First-principles data

1T-hafnium(IV) telluride (space group No. 164)
functional: r2SCAN+D4
volume: 31.5 Å³/atom

NaVN2 (space group P4/nmm)
functional: r²SCAN
volume: 12.6 Å³/atom

Pd2Ag4Au3 (space group No. 8)
functional: r2SCAN+rVV10
volume: 16.5 Å³/atom

spinel CdRh2O4
functional: r²SCAN
volume: 12.2 Å³/atom

Ni2SbTe2 (space group No. 194)
functional: r²SCAN
volume: 21.7 Å³/atom
observed: volume = 20.63 Å³/atom (diffraction)

ThInPo (space group P-3m1)
functional: r²SCAN
volume: 36.3 Å³/atom

PdHg2 (space group P-3m1)
functional: r²SCAN
volume: 19.7 Å³/atom

MgAs2O6 (space group No. 136)
functional: r²SCAN
volume: 9.4 Å³/atom

Cs2CaSnCl6 (space group No. 225)
functional: r2SCAN+rVV10
volume: 32.5 Å³/atom

La2NiC2 (space group No. 139)
functional: r²SCAN
volume: 18.9 Å³/atom

TiNb4Ge3 (space group No. 140)
functional: r²SCAN
volume: 16.4 Å³/atom

ordered K0.5Na0.5ZnP (space group No. 164)
functional: r2SCAN+rVV10
volume: 21.5 Å³/atom

NiSi3As (space group No. 164)
functional: r²SCAN
volume: 17.5 Å³/atom

diamericium trioxide (Am2O3) (space group No. 164)
functional: r²SCAN
volume: 14.8 Å³/atom
observed: Am2O3 (Ia-3): volume = 16.77 Å³/atom (diffraction)

ScPdAl2 (space group No. 63)
functional: r²SCAN
volume: 17.3 Å³/atom

YAuTl (space group No. 216)
functional: r²SCAN
volume: 26.1 Å³/atom

LiAgO2 (space group I4122)
functional: r2SCAN+rVV10
volume: 11.4 Å³/atom

potassium hexafluorobromate(V) (KBrF6) (space group No. 166)
functional: r²SCAN
volume: 15.1 Å³/atom

HfCuGe2 (space group No. 129)
functional: r²SCAN
volume: 16.1 Å³/atom

Rb2PtI4Cl2 (space group No. 139)
functional: HSE06
volume: 38.8 Å³/atom

BaBe2O3 (space group No. 146)
functional: r2SCAN+rVV10
volume: 12.2 Å³/atom

PbTaF7 (space group No. 11)
functional: r²SCAN
volume: 13.5 Å³/atom

Zn2Sb2O7 (space group Fd-3m)
functional: r²SCAN
volume: 11.6 Å³/atom

AgSbP14 (space group No. 62)
functional: r²SCAN
volume: 22.3 Å³/atom